DFT results

Sn2Zn3O5 [Imm2] by GGA-PBE -> CBM effective mass 0.54 m0
MnO$_6$V$_2$ [C2/m], at 8 GPa by GGA-PBE -> net magnetization 0.56 μ_B/atom
33R-SiC [R3m] by GGA-PBEsol -> volume per atom 10.3 Å³ per atom [expt.: SiC (P3m1): volume 10.35 Å³/atom (diffraction)]
Ga$_3$NSe$_3$ [P-62m], at 1.5 GPa by PBE+D3(BJ) -> unit-cell parameter a 7.441 angstrom, lattice constant c 3.664 angstrom, mass density 4.349 g/cm^3, mean nearest-neighbor separation 2.051 angstrom, smallest first-neighbour distance of gallium 1.844 angstrom, largest Ga–ligand distance in the first coordination shell 1.844 angstrom
CoNa₅O₄ [Pmn2₁, no. 31] by r²SCAN -> net magnetization 0.00 μ_B/atom
In3Ga2P5 [R3m], -4.5% biaxial strain in the (0001) plane, other dimensions held by GGA-PBEsol (remark: doubtful) -> CBM effective mass 0.10 m0
OsPb [P2$_1$3] by GGA-PBEsol -> mass density 17.75 g/cm^3, mean nearest-neighbor separation 2.743 angstrom, unit-cell parameter a 5.298 angstrom, average distance from the Pb site to its 4 nearest neighbors 2.743 angstrom
Al2SbP [R3m] by GGA-PBEsol -> formation energy from the elements -0.26 eV/atom
MgGa5P4 [R3m] by GGA-PBE -> volume per atom 22.7 Å³ per atom
ZB InP by GGA-PBE -> calculated band-gap energy 0.45 eV [expt.: band gap 1.35 eV (sphalerite, at Γ)]
Al$_4$Sn [I4/mmm] by MACE-MPA-0 (machine-learned potential) -> C44 7.07 GPa
rock salt CoO [Fm-3m] by DFT-LDA (remark: not the ground state) -> DOS within ~0.2 eV of E$_F$ 1.895 states/eV per atom, average Fermi velocity 1.347 10⁵ m/s, DOS spin polarization near E$_F$ -75.79 %, maximum local spin moment 2.441 Bohr magnetons [expt.: ordered moment 3.8 μB (rock salt, for Co)]
FeSi-type RuSi [P213], at 1.5 GPa by GGA-PBE -> lowest optical phonon frequency at Γ (imaginary shown as negative) 159.3 1/cm
Na$_2$OsS$_4$ [P-62m] by GGA-PBE -> DOS within ~0.4 eV of E$_F$ 0.672 states/eV per atom
Si$_9$Sn [R3m] by PET-OMAD-S (machine-learned potential) -> Hill-averaged shear modulus G$_H$ 40.60 GPa, isotropic Young's modulus in the Voigt–Reuss–Hill (VRH) scheme 104.1 GPa, C11 140.9 GPa, C12 51.25 GPa, C13 44.48 GPa, C33 154.7 GPa
Hf$_2$O$_{10}$Zr$_3$ [I4/mmm], biaxially strained by +2.4% in the (001) plane by GGA-PBEsol -> unit-cell parameter a 3.655 angstrom, lattice constant c 25.03 angstrom, mass density 7.852 g/cm^3, mean nearest-neighbor separation 2.212 angstrom, smallest first-neighbour distance of zirconium 2.218 angstrom, largest Zr–ligand distance in the first coordination shell 2.220 angstrom
In3P2As [P-3m1] by r2SCAN+D3(BJ) -> DOS within ~0.2 eV of E$_F$ 0.449 states/eV per atom
S$_4$SnTa [P-6m2] by DFT-LDA -> formation energy from the elements -0.70 eV/atom
LiCaZn2 [F-43m] by PW91 -> formation energy from the elements -0.17 eV/atom
PtSi [P213] by GGA-PBEsol -> mass density 12.60 g/cm^3, mean nearest-neighbor separation 2.445 angstrom, unit-cell parameter a 4.900 angstrom, average distance from the Pt site to its 13 nearest neighbors 2.874 angstrom [expt.: PtSi (orthorhombic, Pnma): density 12.4 g/cm³ (298 K)]
Mo3VS7Se [Cm], at 2 GPa by PBE+D3(BJ) -> largest Se–ligand distance in the first coordination shell 2.504 angstrom, volume change -3.401 %
As$_2$MgSi [P3m1] by GGA-PBEsol -> DOS within ~0.2 eV of E$_F$ 0.258 states/eV per atom, average Fermi velocity 2.961 10⁵ m/s
Au$_2$Cl$_3$Cs$_2$I$_3$ [Fmm2] by BLYP+D3 -> volume per atom 40.0 Å³ per atom
HfSe$_8$Ti$_2$V [P2/m] by r2SCAN+rVV10 -> DOS spin polarization near E$_F$ 50.79 %, maximum local spin moment 1.551 Bohr magnetons
GdO$_6$Sc$_3$ [Cm] by GGA-PBE -> formation energy from the elements -3.41 eV/atom
PW [P-6m2] by RPBE -> volume per atom 14.9 Å³ per atom [expt.: PW (Pnma): volume 14.39 Å³/atom (diffraction)]
Ag$_5$Ca [P6/mmm] by MACE-MPA-0 (machine-learned potential) (remark: without LO-TO splitting) -> highest optical phonon frequency at Γ 185 1/cm
CSiSn$_2$ [Cm] by MACE-MPA-0 (machine-learned potential) -> formation energy from the elements 0.33 eV/atom
Te [Pm-3m], at 2 GPa by GGA-PBEsol -> volume per atom 30.1 Å³ per atom [expt.: Te (P3121) at ambient pressure: volume 33.94 Å³/atom (diffraction)]
AlAs$_2$Ga$_2$Sb [I-4m2] by PBEsol+D3(BJ) (remark: without LO-TO splitting) -> highest optical phonon frequency at Γ 367 1/cm
InGaAsBi [Pmm2] by GGA-PBE -> bulk modulus B$_0$ 41 GPa
InMg$_2$Pd [F-43m] by MACE-MPA-0 (machine-learned potential) -> volume per atom 18.6 Å³ per atom